Computed values

* Na2ZnSiO4 (sodium zinc orthosilicate) (Pc, monoclinic), +1.2% biaxial strain in the (001) plane: revPBE (remark: doubtful) directional harmonic mean hole mass ⟨1/mh*⟩⁻¹ 4.956 mₑ
* L11 CuNi (R-3m, rhombohedral): revPBE enthalpy of formation 0.02 eV/atom
* Ni6FeOs (C2/m, monoclinic), +3% biaxial strain in the (001) plane: DFT-PBE magnetic moment per atom 0.61 μB/atom
* rhombohedral lanthanum aluminate (R-3c, rhombohedral): DFT-PBE ε∞ (isotropic average) 4.699, directionally averaged long-wavelength refractive index 2.168, optical anisotropy Δn (ne − no) -0.018 [experimental value: electronic permittivity = 4.51 (perovskite, single crystal, FTIR reflectivity with factorized TO-LO fit), refractive index = 2 (at 1240 nm, spectroscopic ellipsometry)]
* AlLuLa2O6 (C2/m, monoclinic), -3.6% uniaxial strain along [010]: DFT-r2SCAN first-shell O bond distance (max.) 2.401 Å, mean strain normal to the load axis 1.047 %
* Nb2ZrN3 (P-3m1, trigonal), at 4 GPa: PET-MAD-S 1.6 (machine-learned potential) volume 11.1 Å³ per atom
* ScAlO3 (scandium aluminate) (Cm, monoclinic): SevenNet-l3i5 (machine-learned potential) (remark: without LO-TO splitting) highest optical phonon frequency at Γ 774 cm-1
* In6PAs4Sb (P3m1, trigonal), +2.4% uniaxial strain along [0001]: GFN1-xTB (tight binding) strain energy Es 2.948 meV atom⁻¹, uniaxial tensile stress (negative in compression) 1.406 GPa
* Bi2SnPb (P3m1, trigonal), +1.5% biaxial strain in the (0001) plane: DFT-PBE (remark: doubtful) average Fermi velocity 5.440 10⁵ m/s
* ordered In0.5Ga0.25Al0.25As (Pm, monoclinic), +1% biaxial strain in the (001) plane: DFT-PBE first-shell Ga bond distance (max.) 2.570 Å, lattice strain perpendicular to the (001) planes -0.679 %
* C (carbon), 2D form, +2% uniaxial strain in its plane, at right angles to a shortest lattice vector, other dimensions held: AIREBO (force field) strain energy Es 10.39 meV atom⁻¹, in-plane uniaxial stress (+ tensile, − compressive) 6.596 N/m
* MnHf (P-6m2, hexagonal): DFT-PBE enthalpy of formation 0.24 eV/atom
* Sc2CS (R3m, rhombohedral): DFT-PBEsol lowest optical-branch frequency at the BZ center (negative for an imaginary mode) 25.63 cm-1
* BiNbLi2O6 (R-3, rhombohedral), +3% uniaxial strain along [0001]: DFT-PBEsol electron effective mass m* 0.74 mₑ
* Tl3PBr6 (Fm-3m, cubic), at 1.5 GPa: GLLB-SC calculated band gap 0.71 eV
* ordered W0.5Mo0.5S0.75Se1.25 (P3m1, trigonal), +1.6% biaxial strain in the (0001) plane: GLLB-SC calculated band gap 0.49 eV
* TiNbSr2O6 (P4/mmm, tetragonal), -0.5% biaxial strain in the (001) plane: DFT-PBEsol density of states within about 0.2 eV of the Fermi energy 0.206 states/eV per atom, strain energy Es 0.806 meV atom⁻¹, average of the two in-plane principal stresses (tension taken as positive) -2.078 GPa
* rocksalt scandium nitride: DFT (LDA) total DOS at the Fermi energy 0.033 states/eV per atom
* SnZr2HfO8 (Amm2, orthorhombic): DFT-PBE calculated band gap 2.93 eV
* Ga3PAsSb (Imm2, orthorhombic), on the lattice of In3PAsSb: DFT-PBEsol lowest optical-branch frequency at the BZ center (negative for an imaginary mode) 63.30 cm-1
* BaSrPb2O6 (P4/mmm): DFT-PBEsol (remark: doubtful) density of states within about 0.2 eV of the Fermi energy 0.108 states/eV per atom
* GaMn3Li2O8 (R-3m, rhombohedral), at 16 GPa: LDA+U calculated band gap 0.00 eV
* WMoO5 (Amm2, orthorhombic): DFT-PBEsol density of states within about 0.2 eV of the Fermi energy 0.318 states/eV per atom
* zirconium carbosulfide MAX phase (P63/mmc, hexagonal), at 7.5 GPa: DFT-PBEsol cell length a 3.342 Å, lattice constant c 11.98 Å, mass density 6.493 g/cm³, mean distance to the closest neighbouring atom 2.368 Å, shortest C–X distance (X in the first shell) 2.284 Å, first-shell C bond distance (max.) 2.284 Å [experimental value: Zr2CS (211 MAX phase, hexagonal, P63/mmc) at ambient pressure: a = 3.411, c = 12.147 Å (ceramic, XRD Rietveld refinement); Zr2CS (P63/mmc) at ambient pressure: density = 6.2 g/cm³ (theoretical density from lattice parameters)]